Calculated properties

| crystal | space group | system | functional | volume [Å³ per atom] | expt. |
|---|---|---|---|---|---|
| Ga1 Ti2 | P63/mmc | - | MACE-MPA-0 (machine-learned potential) | 16.3 | volume 16.15 Å³/atom (diffraction) |
| Zr4C3N | R-3m | - | MACE-MPA-0 (machine-learned potential) | 12.9 | - |
| Cd4ZnSe5 | I-4m2 | - | PBEsol+D3(BJ) | 26.7 | - |
| MoGeSi | I4mm | +1.6% biaxial strain in the (001) plane | GGA-PBEsol | 14.4 | - |
| Cu1 Na1 O1 | I4/mmm | [100] axis strained uniaxially by +3% | GGA-PBE | 15.9 | unstrained Cu1 Na1 O1 (I4/mmm): volume 15.27 Å³/atom (diffraction) |
| Co3 Pt2 Si10 | I4/mmm | - | PET-OMat-S (machine-learned potential) | 14.1 | - |
| Co1 Ga8 Y2 | P4/mmm | (110)-plane biaxial strain: +0.8% | MACE-MPA-0 (machine-learned potential) | 18.5 | - |
| AuCu3-type ScIn3 | Pm-3m | [111] axis strained uniaxially by -3.6% | PET-OMat-S (machine-learned potential) | 23.3 | unstrained ScIn3 (Pm-3m): volume 22.18 Å³/atom (diffraction) |